Calculated properties

Task: estimate the PBEsol result for NiCu3(11-20) in No. 166 (5.0 Å thin film).
Answer: specific surface energy 2.15 J m⁻²

Q: What does HSE06@PBE give for the (11-20) surface of ZnSiN2 in R3m (7.7 Å film)?
A: The calculated band gap E_g is 2.50 eV.

Task: estimate the r2SCAN result for a sheet of Sb2Se3 in Pnma (1 layer).
Answer: ionization potential (IP) 5.33 eV
Experiment gives Sb2Se3 (orthorhombic, Pbnm setting, Pnma) an ionisation energy of 5.13 eV ((100) face, XPS valence band edge and secondary electron cut-off).

Q: What does PBE give for P substituting for C (6-fold site) in Ti4C3 in R-3m (1 in 12)?
A: The density of states N(E) averaged over approximately E_F ± 0.4 eV is 0.652 states/eV per atom.

Task: estimate the PBE result for a neutral H interstitial (H_i) in Li (lithium) in No. 229 (relative to the pure elements, supercell of 54 atoms) (remark: doubtful: it includes the strain energy of another functional's geometry).
Answer: energy of formation -0.52 eV

Q: What does PBE give for the (100) surface of TaW in Cmmm (4.8 Å film) (remark: doubtful: it includes the strain energy of another functional's geometry)?
A: The specific surface energy is 3.53 J m⁻².

Task: estimate the PBEsol result for substitutional Sb on the Te site (Sb_Te) (next to 3 Ti) in a sheet of TiPtSe2Te2 (1 out of 8).
Answer: lattice parameter a 3.783 Å, height difference Δz between the highest and lowest atoms 8.464 Å, ⟨d⟩ from the doped site to its 3 NNs 2.840 Å and relative change in area per atom 0.242 %

Task: estimate the TPSS result for GeSi7 in No. 160.
Answer: calculated widest gap in the density of states around E_F 0.580 eV and calculated E_LUMO − E_HOMO 0.580 eV

Q: What does MACE-MPA-0 (machine-learned potential) give for YSc3B8 in No. 191?
A: The bulk modulus B is 209 GPa.

Task: estimate the RPBE result for NaSnN in P63mc.
Answer: calculated widest gap in the density of states around E_F 1.097 eV and calculated E_LUMO − E_HOMO 1.097 eV

Q: What does r2SCAN give for the (11-20) surface of Ga3P2As in P3m1 (3.9 Å film)?
A: The calculated E_g (direct) is 2.310 eV.

Task: estimate the PET-MAD-S 1.6 (machine-learned potential) result for TiGeSi(110) in No. 22 (6.3 Å thin film).
Answer: specific surface energy 1.62 J m⁻²